First-principles data

GGA-PBE gives ordered Rb3In0.5Al0.5O3 (#8) a mean distance from the In site to its 4 nearest neighbours of 2.110 Å.
MACE-MPA-0 (machine-learned potential) gives zinc-blende ZnSe (F-43m) (+1.5% biaxial strain in the (001) plane) an energy relative to the unstrained cell of 2.213 meV/atom and a mean in-plane stress, positive in tension of 0.977 GPa.
MACE-MPA-0 (machine-learned potential) gives SnGe4Pb (#4) a lowest optical phonon at the zone centre (negative if imaginary) of 47.45 cm⁻¹.
HSE03 gives Cu2CdSnO4 (#12) (-1% biaxial strain in the (001) plane) a computed smallest direct gap of 1.694 eV.
HSE06+D3(BJ)-ATM gives Sc4InN5 (I4/mmm) a computed smallest direct gap of 1.261 eV.
PET-OMAD-S (machine-learned potential) gives rock-salt LaN (Fm-3m) a volume of 18.5 Å³/atom. In experiments on it, the volume is 18.50 Å³/atom (diffraction).
HSE06@PBE predicts that Mg4SnZnO6 (#10) (at 6 GPa) has a computed smallest direct gap of 1.720 eV.
GGA-PBE predicts that Ta3Mn3Sb2 (#25) (+2.4% biaxial strain in the (010) plane) has a longest distance from Sb to its first shell of neighbours of 3.018 Å and a strain normal to the (010) plane of -1.358 %.
GGA-PBEsol gives W2MoO9 (#65) (+3% biaxial strain in the (100) plane) an energy relative to the unstrained cell of 37.30 meV/atom and a mean in-plane stress, positive in tension of 12.93 GPa.
GGA-PBEsol gives PdNi3Si4 (#6) a lattice constant a of 5.248 Å, a lattice constant b of 3.352 Å, a lattice constant c of 5.698 Å, a density of 6.542 g/cm³, a mean distance to the nearest neighbour of 2.298 Å and a β of the conventional cell of 90.27 °.
GGA-PBE gives Li3PS4 (I-42m) (+0.75% biaxial strain in the (110) plane) an energy relative to the unstrained cell of 0.316 meV/atom and a mean in-plane stress, positive in tension of 0.376 GPa.
SevenNet-0 (machine-learned potential) gives ordered PbHgSe0.5Te1.5 (#8) (+1.2% uniaxial strain along [010]) an energy relative to the unstrained cell of 0.315 meV/atom and a uniaxial stress, positive in tension of 0.230 GPa.
GGA-PBE gives GeZnO2 (#156) (remark: doubtful) a hole mass (harmonic mean over directions) of 0.693 m_e.
GGA-PBE gives Sr2TiVTe6 (#164) a formation energy of -0.86 eV/atom.
GGA-PBEsol gives Fe3Co2 (#69) a magnetic moment of 2.12 μB/atom.
WC gives ordered In0.75Ga0.25 (#65) a lowest optical phonon at the zone centre (negative if imaginary) of 25.55 cm⁻¹.